Mo5W intermetallic (No. 123) by r2SCAN → resistivity from phonons at 300 K (in the basal plane) 6.048 μΩ cm, resistivity from phonons at 300 K (along c) 6.375 μΩ cm, electron-phonon coupling constant λ 0.394, electrons' mean free path at 300 K 12.74 nm
magnesium cadmium zinc oxide MgCd4ZnO6 (No. 6) by HSE06 → mean distance from Mg to its 4 nearest neighbours 1.994 Å, mean distance from Cd to its 4 nearest neighbours 2.188 Å
Ge2SnS2Te (No. 8) by r2SCAN (remark: doubtful: it relaxed to a cell whose proportions differ from the given one's by over 8%) → volume 25.0 Å³ per atom
Al4NPSb2 (Pm) by r2SCAN → density 3.891 g/cm³, mean distance to the nearest neighbour 2.223 Å, lattice constant a 6.371 Å, lattice constant b 3.886 Å, lattice constant c 6.834 Å, β of the conventional cell 90.56 °
SbNS2Cl6 (No. 71), at 2 GPa by PBEsol+D3 → computed band gap 0.51 eV
scandium cobalt nickel boride Sc2CoNi5B4 (No. 65) by HSE06 → formation energy -0.46 eV per atom
cadmium zinc telluride CdZn3Te4 (No. 156) by r2SCAN (remark: without LO-TO splitting) → highest zone-center phonon 191 cm⁻¹
YAgTe2 (P-421m) by HSE06 → computed smallest direct gap 1.509 eV
ScInGaAl3P6 (No. 143) by PBEsol → hole mass (harmonic mean over directions) 0.742 m_e, shear modulus (Hill average) 28.57 GPa, Young's modulus (Hill average) 76.41 GPa, highest zone-centre vibration of the computed cell 405.2 cm⁻¹, energy of mixing from In2GaAl3P6 and Sc2GaAl3P6 in the P31m structure 2.274 meV/atom, Poisson's ratio (Hill average) 0.337
gallium aluminum antimonide GaAlSb2 (No. 26) by PET-MAD-S 1.6+D3(BJ) (machine-learned potential) → formation energy -0.20 eV per atom
cesium potassium mercury selenide CsKHgSe2 (No. 119) by MS1 → formation energy -0.76 eV per atom
CaLa2Ir intermetallic (No. 166) by r2SCAN → density of states within about 0.2 eV of the Fermi level 0.918 states/eV per atom, mean Fermi velocity 3.305 10⁵ m/s
HfTiSe2Te2 (No. 164), +0.5% strain applied along the [11-20] axis by BEEF-vdW → volume 27.4 Å³ per atom
InAlB2P4 (No. 25) by PBEsol → bulk modulus 108 GPa
Zn2GaPN4 (I-4), +2% biaxial strain in the (001) plane by PBEsol+U → volume 10.3 Å³ per atom
AlInGaBAs4 (No. 6), at 1.5 GPa by vdW-DF-C09 → volume 21.6 Å³ per atom
InGaB3N5 (No. 8) by r2SCAN → density 5.688 g/cm³, mean distance to the nearest neighbour 1.671 Å, lattice constant a 14.73 Å, lattice constant b 2.821 Å, lattice constant c 4.209 Å, β of the conventional cell 106.6 °
In2BC2 (No. 139) by PBEsol → bulk modulus 113 GPa
NbNi intermetallic (No. 123), at the lattice parameters of VNi by MS2 → density of states within about 0.2 eV of the Fermi level 0.588 states/eV per atom, mean Fermi velocity 5.728 10⁵ m/s, largest spin moment on one atom 0.043 μB
BaNiCu2 intermetallic (No. 166) by WC → formation energy 0.05 eV per atom
cadmium cobalt oxide CdCo3O4 (No. 160) by PET-OMat-S (machine-learned potential) (remark: not the ground state) → lowest optical phonon at the zone centre (negative if imaginary) 39.44 cm⁻¹
TiMnRhSn intermetallic (No. 216) by HSE06 → computed smallest direct gap 1.369 eV, hole mass (harmonic mean over directions) 0.397 m_e, shear modulus (Hill average) 122.1 GPa, Young's modulus (Hill average) 305.0 GPa, elastic constant C11 345.2 GPa, elastic constant C12 130.7 GPa
L12 Ni3Fe, biaxially strained by +2.4% in the (001) plane by LDA → volume 10.4 Å³ per atom; vs experimental value: unstrained Ni3Fe (Pm-3m): volume = 11.14 Å³/atom (diffraction)
silver lead bromide Ag2PbBr4 (No. 12) by MACE-MPA-0 (machine-learned potential) (remark: doubtful: the cell is unstable against strain in DFT) → shear modulus (Hill average) 4.82 GPa, Young's modulus (Hill average) 12.95 GPa, Poisson's ratio (Hill average) 0.344, longitudinal speed of sound in a polycrystal 2.011 km/s, transverse speed of sound in a polycrystal 0.980 km/s, elastic Debye temperature 100.1 K